{"formula": "AtLu3O4", "sg": "#123", "xc": "mTASK", "calculated band gap Eg [eV]": 3.1}
{"formula": "SSeSn6Te4", "sg": "#8", "case": "fixed Zn6SSeTe4 cell", "xc": "LDA", "DOS near EF (about ±0.4 eV) [states/eV per atom]": 0.367}
{"formula": "HfNbCoSi2", "sg": "C2/m", "xc": "HSE06", "DOS near EF (about ±0.2 eV) [states/eV per atom]": 0.367}
{"formula": "AsCaO6V", "sg": "#149", "xc": "PBEsol", "heat of formation [eV per atom]": -2.2}
{"formula": "Ag6CdGa", "sg": "#123", "xc": "PET-OMat-S (machine-learned potential)", "single-crystal elastic constant C44 [GPa]": 32.96, "Poisson's ratio (Voigt–Reuss–Hill average)": 0.394}
{"formula": "HgMgTe6Zn4", "sg": "#156", "xc": "evGW@r2SCAN", "calculated band gap Eg [eV]": 1.7}
{"formula": "In8P7Sb", "sg": "P-4m2", "xc": "HSE06", "me* [m_0]": 0.07}
{"formula": "Na2NiO2", "sg": "#71", "xc": "r2SCAN", "mean atomic volume [Å^3/atom]": 12, "measured": "Na2NiO2 (Cmc21): volume 11.84 Å³/atom (diffraction)"}
{"formula": "PtSSe", "sg": "#24", "xc": "r2SCAN", "mean atomic volume [Å^3/atom]": 21}
{"formula": "CoSiV", "sg": "#166", "xc": "LDA", "calculated band gap Eg [eV]": 0.1}
{"formula": "trigonal BaSi2", "sg": "#164", "case": "uniaxial [1-100] strain of -3%", "xc": "WC", "DOS near EF (about ±0.2 eV) [states/eV per atom]": 0.316, "average vF [10⁵ m/s]": 5.724, "strain energy Es [meV per atom]": 6.254, "uniaxial stress (+ tensile, − compressive) [GPa]": -2.527}
{"formula": "S5Sn6", "sg": "#12", "case": "uniaxially strained by +1.6% along [001], zero transverse strain", "xc": "r2SCAN", "mean NN distance [Å]": 2.664, "smallest first-neighbour distance of sulfur [Å]": 2.635, "maximum first-shell S–neighbour separation r_max [Å]": 3.381}
{"formula": "HgLi2S3SeSi", "sg": "#8", "case": "Cm atomic arrangement with 50% mixed pairs", "xc": "HSE06", "calculated band gap Eg [eV]": 3.1}
{"formula": "RbMgCrCl6", "sg": "P312", "case": "on the lattice of RbMgCrBr6", "xc": "HSE06", "mean NN distance [Å]": 2.558, "mean Cl-site bond distance (CN = 2) [Å]": 2.498}
{"formula": "CoGaNbRu", "sg": "#216", "xc": "PBEsol", "heat of formation [eV per atom]": -0.4}
{"formula": "MnNiV2O7", "sg": "C2", "case": "-4.5% uniaxial strain along [001], other dimensions held", "xc": "LDA", "remark": "not the ground state", "largest atomic spin magnetic moment [μB]": 4.384}
{"formula": "Sr2In2S5", "sg": "Ima2", "xc": "B1WC", "calculated Eg (direct) [eV]": 1.448}
{"formula": "As2EuLaPd2", "sg": "#164", "xc": "PET-OMat-S (machine-learned potential)", "heat of formation [eV per atom]": -1.2}
{"formula": "Mn5Pb2Al", "sg": "I4/mmm", "xc": "PBEsol", "ρ [g cm⁻³]": 9.626, "mean NN distance [Å]": 2.601}
{"formula": "MgSe2", "sg": "#58", "xc": "PET-OMAD-S (machine-learned potential)", "mean atomic volume [Å^3/atom]": 23}
{"formula": "C3H9ISn", "sg": "#11", "case": "P = 3 GPa", "xc": "rVV10", "mean atomic volume [Å^3/atom]": 11}
{"formula": "HfZr2VTe8", "sg": "P2/m", "xc": "r2SCAN+D3(BJ)", "a-axis lattice constant [Å]": 6.806, "lattice constant b [Å]": 3.903, "c-axis length [Å]": 13.29, "ρ [g cm⁻³]": 6.738, "mean NN distance [Å]": 2.841, "cell angle beta (conventional cell) [°]": 90.02}
{"formula": "Ag4TeSe5", "sg": "I4/m", "xc": "BEEF-vdW", "heat of formation [eV per atom]": 0.0}
{"formula": "AlGeHSr", "sg": "#156", "xc": "LDA", "remark": "without LO-TO splitting", "highest-frequency Γ mode without LO–TO splitting [cm⁻¹]": 1231, "measured": "highest zone-centre phonon 1220 cm⁻¹ (powder, FT-IR absorption in a KBr pellet)"}